First-principles data

PBEsol predicts that NaMgSb (001) in P4/nmm (7.6-Å-thick slab) has a conduction band minimum below the vacuum level of 1.90 eV.

PBEsol gives Co2Pt3Ni2 in R3m a DOS near E<sub>F</sub> (about ±0.4 eV) of 1.274 states/eV per atom, a DOS spin polarization near E<sub>F</sub> of -55.08 % and a maximum site-projected spin moment of 1.883 Bohr magnetons.

AM05 gives Li<sub>3</sub>In<sub>2</sub> (10-11) in R-3m (11.7-Å-thick slab) a computed band gap E<sub>g</sub> of 0.00 eV.

HSE06 predicts that the (100) surface of TiPd7 in I4/mmm (9.7 Å film) has a DOS near E<sub>F</sub> (about ±0.2 eV) of 0.394 states/eV per atom.

r²SCAN gives Ca<sub>2</sub>ZnNBi in P4/mmm an average volume per atom of 20.7 Å3/atom.

r2SCAN+D3(BJ)-ATM gives substitutional F on the O site (next to 3 Bi) in MgBi<sub>4</sub>O<sub>8</sub> in P-1 (12.5% F-doped) a computed largest energy gap near the Fermi level of 2.449 eV and a computed highest occupied to lowest unoccupied eigenvalue gap of 0.000 eV.

HSE06 predicts that a neutral Nb-on-Ti antisite defect (next to 6 N) in Ti<sub>2</sub>Nb<sub>2</sub>CN<sub>3</sub> in P4/mmm (simulation box of 32 atoms) has a DOS near E<sub>F</sub> (about ±0.4 eV) of 0.357 states/eV per atom.

r²SCAN predicts that ordered GaP<sub>0.5</sub>Sb<sub>0.5</sub> (010) in Cm (8.2-Å-thick slab) has a conduction band minimum below the vacuum level of 3.97 eV.

HSE06 predicts that the (110) surface of WIr2Ga in P4/mmm (6.0 Å film) has a work function φ of 4.89 eV.

r2SCAN+SOC predicts that substitutional Ca on the Hf site (4-fold site) in Hf<sub>3</sub>Ge<sub>2</sub> in P4/mbm (site fraction 1/18) has a DOS near E<sub>F</sub> (about ±0.4 eV) of 0.570 states/eV per atom.

As measured, ZnIn2S4 (hexagonal layered, P63mc) has a band gap of 2.88 eV (few layers, 20 layers, optical absorption). HSE06+D3(BJ) predicts that a free-standing 2D crystal of zinc indium sulfide in R3m (1-layer) has a computed band gap E<sub>g</sub> of 0.18 eV.

HSE06 predicts that LaPtAuSi<sub>2</sub> (100) in P4/nmm (6.5-Å-thick slab) (remark: doubtful) has a work function φ of 4.04 eV.

HSE06 predicts that Zr<sub>2</sub>PtGa<sub>2</sub> (100) in P4/mbm (6.5-Å-thick slab) has a DOS near E<sub>F</sub> (about ±0.2 eV) of 0.593 states/eV per atom.

HSE06 predicts that substitutional Hg on the Cd site (next to 4 Se) in Mg<sub>2</sub>Cd<sub>2</sub>Se<sub>3</sub>Te in Cm (site fraction 1/8) has a computed largest energy gap near the Fermi level of 1.801 eV and a computed highest occupied to lowest unoccupied eigenvalue gap of 1.801 eV.

PBEsol+DMFT gives substitutional Si on the C site (2-fold site) in K<sub>3</sub>CuC<sub>4</sub>N<sub>4</sub> in R3c (site fraction 1/8) a long-time d-shell moment in the paramagnet (maximum over sites) of 0.004 Bohr magnetons and a largest instantaneous d-electron local moment of 0.418 Bohr magnetons.

HSE06+D3(BJ) predicts that a free-standing 2D crystal of Zr<sub>2</sub>VS<sub>4</sub>Te<sub>2</sub> in Cm (layer count 2) has a net spin moment of 0.20 μB/atom.

r²SCAN predicts that a neutral Na vacancy (site 2 of 2) in Na2GeHfSe4 in P2/m (32-atom cell) has a computed largest energy gap near the Fermi level of 0.669 eV and a computed highest occupied to lowest unoccupied eigenvalue gap of 0.000 eV.

LDA gives U<sub>2</sub>Ni<sub>2</sub>Sn in P4/mbm a DOS near E<sub>F</sub> (about ±0.2 eV) of 1.885 states/eV per atom, a DOS spin polarization near E<sub>F</sub> of 44.17 % and a maximum site-projected spin moment of 0.618 Bohr magnetons.

r²SCAN predicts that Ba<sub>2</sub>Sr<sub>2</sub>Ca<sub>3</sub> (001) in P-1 (17.4-Å-thick slab) has an E<sub>surf</sub> of 0.47 J/m^2.

r²SCAN predicts that a neutral Ti-on-Mo antisite in TiTaMo2Co12 in P-6m2 (48-atom cell) has a DOS near E<sub>F</sub> (about ±0.4 eV) of 0.878 states/eV per atom.

PBEsol gives the (100) surface of MgMnPd6 in I4mm (5.8 Å film) a DOS near E<sub>F</sub> (about ±0.2 eV) of 0.823 states/eV per atom, a DOS spin polarization near E<sub>F</sub> of 13.13 % and a maximum site-projected spin moment of 4.102 Bohr magnetons.

r²SCAN gives the (100) surface of LaNiRuGe2 in I-4m2 (12.2 Å film) an E<sub>surf</sub> of 1.46 J/m^2.

HSE06 gives substitutional Mo on the W site (site 1 of 3) in ditungsten trinitride in Cm (site fraction 1/12) (remark: doubtful: the average over energy may be far from the value at the Fermi level itself, and can even change the other way) a DOS near E<sub>F</sub> (about ±0.4 eV) of 0.040 states/eV per atom.

PET-OMat-S (machine-learned potential) gives InGa<sub>4</sub>N<sub>4</sub>Sb in Imm2 a VRH shear modulus G of 63.90 GPa, a Young's modulus (Voigt–Reuss–Hill average) of 159.6 GPa, a highest zone-center phonon frequency of the computed cell of 617.0 cm-1, a ν (Hill average) of 0.248, a v<sub>L</sub> (polycrystal) of 5.523 km s⁻¹ and an aggregate shear-wave velocity V<sub>S</sub> of 3.195 km s⁻¹.

HSE06 predicts that a neutral In vacancy (site 3 of 3) in InGaSb2 in Pm (24-atom cell, from the pure elements) (remark: doubtful) has a defect formation energy of 2.78 eV.

r²SCAN predicts that substitutional F on the O site in pyrite-type iridium oxide (12.5% F-doped) has a DOS near E<sub>F</sub> (about ±0.4 eV) of 0.573 states/eV per atom.

SevenNet-l3i5 (machine-learned potential) gives a neutral Mo-on-Ta antisite (next to 4 Se and 2 Te) in Ta2Mo2Se7Te in Pm (24-atom cell, from the pure elements) (remark: doubtful: it includes the strain energy of another functional's geometry) a defect formation energy of 0.29 eV.

HSE06 gives a neutral In-on-Sb antisite defect (site 3 of 3) in InGa<sub>5</sub>P<sub>3</sub>Sb<sub>3</sub> in P1 (simulation box of 24 atoms) a computed highest occupied to lowest unoccupied eigenvalue gap of 0.000 eV.

r²SCAN predicts that Hf<sub>2</sub>Co<sub>2</sub>In (100) in P4/mbm (3.5-Å-thick slab) has a DOS near E<sub>F</sub> (about ±0.2 eV) of 0.798 states/eV per atom.

In experiments on Ni2B (I4/mcm), the volume is 8.82 Å³/atom (diffraction). PBEsol gives dinickel boride in Pnma an average volume per atom of 8.6 Å3/atom.

PBEsol predicts that Ta substituting for Zr in Zr2Pd9Ga in P4/mmm (1 in 4) has a substitutional energy of 1.17 eV.

Measurements on SnPd2Dy (Fm-3m) find an ordered moment of 6.7 μB (L2_1 (Heusler), for Dy). MS-B86bl gives Heusler SnPd2Dy a DOS near E<sub>F</sub> (about ±0.2 eV) of 2.155 states/eV per atom, a Fermi velocity averaged over the Fermi surface of 1.305 10⁵ m/s, a DOS spin polarization near E<sub>F</sub> of -77.96 % and a maximum site-projected spin moment of 4.651 Bohr magnetons.